Computed values

Crystal  Space group  System  Method  Remark  Result  experiment
Se1 Sn4 Te4 Zn1  I4mm  -  PBEsol  -  mean atomic volume 29 Å³ per atom  -
Al5 Ti3  P4/mmm  constrained to the Ti3Pd5 lattice  HSE06  -  density of electronic states g(E) within roughly 0.2 eV on either side of the Fermi level 0.575 states/eV per atom  -
ordered Cd0.8Zn0.2Te  I-4m2  -  PET-OMat-S+D3(BJ) (machine-learned potential)  -  lowest zone-center optical phonon frequency (negative if imaginary) 27.30 cm⁻¹  -
Hf4PdCu  P4/mmm  -  LAK  -  ΔE_f -0.3 eV/atom  -
TlBiSe2  R3m  -  PBEsol  -  lowest zone-center optical phonon frequency (negative if imaginary) 43.45 cm⁻¹  -
In1 Sc1 Se3 Zn1  Cmcm  -  PBEsol  -  lowest zone-center optical phonon frequency (negative if imaginary) 23.39 cm⁻¹  -
As5 Ga6 P1  C222  -  r2SCAN+D3(BJ)-ATM  -  direction-averaged hole mass m_h (harmonic mean) 0.145 mₑ  -
B2 C1 S1  I-42d  -  SCAN  doubtful: it includes the strain energy of another functional's geometry  ΔE_f -0.3 eV/atom  -
N1 O3 Sc4  Pm-3m  -  OFR2  -  calculated VBM–CBM gap 0.0 eV  -
ordered MgSe0.5Te0.5  P4/mmm  -  r2SCAN0  -  calculated E_g^dir 2.736 eV  -
C2 Hf1  P6/mmm  -  PET-OMAD-S (machine-learned potential)  -  ΔE_f 0.6 eV/atom  -
Heusler TiNi2Sn  -  -  LDA  -  mean atomic volume 13 Å³ per atom  volume = 14.11 Å³/atom (diffraction)
Al1 W1  P4/nmm  -  GW (G0W0@PBEsol)  -  calculated VBM–CBM gap 0.0 eV  -
Rh2Cd3AuZn6  I4mm  -  PET-OMat-S (machine-learned potential)  -  Debye temperature (elastic) 195.5 K  -
TaV2W3C3  P3m1  -  r2SCAN  -  basal-plane ρ_e-ph at room temperature 16.52 micro-ohm cm; phonon resistivity ρ_ph parallel to c at room temperature 19.36 micro-ohm cm; λ 0.375; electronic MFP λ_e (T = 300 K) 6.922 nm  -
Al3 Sc3 Si2 Zn1  P-62m  -  PBEsol  -  lowest zone-center optical phonon frequency (negative if imaginary) 147.4 cm⁻¹; basal-plane ρ_e-ph at room temperature 35.67 micro-ohm cm; phonon resistivity ρ_ph parallel to c at room temperature 55.61 micro-ohm cm; λ 0.454; electronic MFP λ_e (T = 300 K) 4.538 nm  -
Ba1 Be2 P2  P-3m1  -  PBEsol  -  polycrystalline shear modulus in the Voigt-Reuss-Hill approximation 38.73 GPa; Young's modulus (Voigt–Reuss–Hill average) 98.81 GPa; elastic stiffness coefficient c11 137.4 GPa; elastic stiffness coefficient c12 24.31 GPa; elastic stiffness coefficient c13 39.84 GPa; elastic stiffness coefficient c33 190.2 GPa  -
wurtzite AlN  P63mc  -  PET-OMAD-S (machine-learned potential)  without LO-TO splitting  top zone-centre optical mode 712 cm⁻¹  AlN (F-43m): highest zone-centre phonon = 646 cm⁻¹ (film, infrared spectroscopic ellipsometry)
Hg1 Li2 Se4 Si1  I-42m  -  HISS  -  compression modulus 41 GPa  -
YHfZn4  P4/mmm  on the lattice of YHfCu4  mBEEF  -  density of electronic states g(E) within roughly 0.2 eV on either side of the Fermi level 0.753 states/eV per atom  -
S1 Sc2 Se2  Immm  +3% biaxial (001) strain at constant perpendicular cell length  r2SCAN  -  calculated VBM–CBM gap 1.1 eV  -
C2 Si1 Ti1  P3m1  -2% strain applied along the [0001] axis  PBEsol  -  mean atomic volume 11 Å³ per atom  -
ordered BeSn0.5Ge0.5P2  I-4  (001) in-plane biaxial strain of -0.5%  HSE06  -  calculated E_g^dir 1.836 eV; E_strained − E_unstrained 0.481 meV per atom; avg. in-plane stress (+ = tension) -0.837 GPa  -
Mg5S3Se2  Cm  -2.4% biaxial strain in the (001) plane  r2SCAN+rVV10  -  calculated E_g^dir 3.465 eV  -